DFT results

Q: What does DFT (PBE) give for HfVN2 (P-6m2, hexagonal)?
A: The electronic density of states near the Fermi level (within about 0.2 eV) is 0.462 states/eV per atom.

Task: estimate the DFT (LDA) result for TiSiO4 (Cmmm, orthorhombic) (on the lattice of SnSiO4).
Answer: Voigt–Reuss–Hill shear modulus 128.4 GPa, E_Hill 312.3 GPa, Poisson's ratio (Hill) 0.216, longitudinal sound speed in the polycrystalline material 9.463 km s⁻¹ and transverse wave speed c_T in a polycrystalline solid 5.697 km s⁻¹

Q: What does DFT (r2SCAN) give for Pd6GeBi (R-3m) (+3% biaxial strain in the (0001) plane)?
A: The out-of-plane strain normal to (0001) is -2.389 %.

Q: What does DFT (PBEsol) give for Na2MgSn (P63/mmc, hexagonal) (-1% uniaxial strain along [0001])?
A: The average transverse strain is 0.078 %.

Task: estimate the DFT (LDA) result for 1:2 ordered perovskite Ba3MgNb2O9.
Answer: direction-averaged hole mass m_h (harmonic mean) 1.208 m_e

Q: What does PET-OMAD-S (machine-learned potential) give for InGaB2N4 (P3m1, trigonal)?
A: The volume per atom is 9.5 Å^3/atom.

Task: estimate the DFT (PBEsol) result for Ag3Au (P4/mmm, tetragonal).
Answer: electronic density of states near the Fermi level (within about 0.2 eV) 0.249 states/eV per atom

Q: What does GW (G₀W₀@PBE) give for ordered KCl0.5Br0.5 (R-3m, rhombohedral) (+1% biaxial strain in the (0001) plane, other dimensions held)?
A: The theoretical band gap is 7.25 eV.

Task: estimate the DFT (PBEsol) result for Ag2Cu2SeTe (P4mm, tetragonal).
Answer: electronic density of states near the Fermi level (within about 0.2 eV) 0.132 states/eV per atom, Voigt–Reuss–Hill shear modulus 12.85 GPa, E_Hill 36.70 GPa, stiffness matrix element C11 115.9 GPa, stiffness matrix element C12 60.65 GPa and stiffness matrix element C13 73.13 GPa

Task: estimate the DFT (PBEsol) result for InGaAlP3 (P3m1, trigonal) (+3% biaxial strain in the (0001) plane, other dimensions held).
Answer: mean distance to the closest neighbouring atom 2.417 Å, minimum first-shell coordination distance d_min of P 2.370 Å and longest P bond length in the first coordination shell 2.576 Å

Q: What does DFT (PBEsol) give for Y2FeCo3B4 (C222, orthorhombic) (+3.6% uniaxial strain along [001], other dimensions held)?
A: The electronic density of states near the Fermi level (within about 0.2 eV) is 0.398 states/eV per atom, the ΔE vs. the undeformed cell is 16.21 meV/atom and the uniaxial stress (tension positive) is 12.31 GPa.

Task: estimate the DFT (PBE) result for a sheet of BiTeCl (-0.8% uniaxial strain along a shortest lattice vector) (remark: doubtful).
Answer: CBM depth below vacuum 3.91 eV

Task: estimate the DFT (r2SCAN) result for Sn4Ge2HfSiO16 (Fmmm, orthorhombic).
Answer: direction-averaged hole mass m_h (harmonic mean) 1.884 m_e

Task: estimate the DFT (r2SCAN) result for BaCoF4 (Cmc21, orthorhombic) (+0.5% biaxial strain in the (001) plane).
Answer: magnetic moment per atom 0.50 μ_B/atom

Task: estimate the DFT (LDA) result for Cr3Ru3P2 (Pm).
Answer: ΔH_f -0.10 eV per atom

Task: estimate the DFT (PBE) result for WRu2Co3 (P3m1) (remark: doubtful: it includes the strain energy of another functional's geometry).
Answer: ΔH_f 0.22 eV per atom

Q: What does EAM (force field) give for PtNiCu6 (P4/mmm, tetragonal)?
A: The volume per atom is 11.6 Å^3/atom.

Task: estimate the r²SCAN+rVV10 result for Ba4MgZr5O15 (Cmmm, orthorhombic).
Answer: ΔH_f -3.49 eV per atom

Q: What does DFT (PBE) give for Ga3AlPAs3 (Cm, monoclinic)?
A: The volume per atom is 23.0 Å^3/atom.

Task: estimate the DFT (LDA) result for Al4TeSeS2 (P3m1) (at 6 GPa).
Answer: volume per atom 20.9 Å^3/atom

Task: estimate the PBE+D3(BJ) result for Fe2PBr (P4mm) (spins alternating (110) planes).
Answer: magnetic moment per atom 0.00 μ_B/atom

Task: estimate the GFN1-xTB (tight binding) result for hexagonal GaN (+1% biaxial strain in the (0001) plane).
Answer: lowest optical phonon frequency at Γ (imaginary shown as negative) 96.50 cm⁻¹

Task: estimate the DFT (PBE) result for ordered Mo0.25W0.75 (P2/m, monoclinic).
Answer: volume per atom 16.1 Å^3/atom

Task: estimate the DFT (PBEsol) result for HgMg3S2Se2 (Cmm2, orthorhombic).
Answer: B_0 53 GPa

Task: estimate the DFT (PBEsol) result for KNbO3 (Amm2, orthorhombic) (+4.5% shear strain between [001] and [010]).
Answer: theoretical minimum vertical band gap 2.739 eV

Q: What does DFT (PBE) give for cubic perovskite KZnF3 (-0.8% uniaxial strain along [001])?
A: The volume per atom is 14.0 Å^3/atom.
As measured, unstrained KZnF3 (Pm-3m) has a volume of 13.29 Å³/atom (diffraction).

Task: estimate the PBE+D3 result for AuGaSe2 (P-6m2, hexagonal) (remark: doubtful: it includes the strain energy of another functional's geometry).
Answer: ΔH_f -0.01 eV per atom

Task: estimate the MACE-MPA-0+D3(BJ) (machine-learned potential) result for GaTe (P63mc).
Answer: Voigt–Reuss–Hill shear modulus 19.63 GPa, E_Hill 48.62 GPa, stiffness matrix element C11 74.97 GPa, stiffness matrix element C12 26.93 GPa, stiffness matrix element C13 13.81 GPa and stiffness matrix element C33 39.12 GPa

Q: What does GFN1-xTB (tight binding) give for GeSi2 (C2/m, monoclinic) (-3% biaxial strain in the (001) plane)?
A: The volume per atom is 21.8 Å^3/atom.

Q: What does rVV10 give for Zn3BN3 (P4/mmm)?
A: The theoretical band gap is 0.00 eV.

Q: What does MACE-MPA-0 (machine-learned potential) give for Cu6PtGa (P4/mmm) (-3% biaxial strain in the (110) plane)?
A: The ΔE vs. the undeformed cell is 15.52 meV/atom and the average of the two in-plane principal stresses (tension taken as positive) is -6.487 GPa.

Q: What does DFT (PBE) give for YScInN3 (Cmcm, orthorhombic)?
A: The electron effective mass is 0.38 m_e.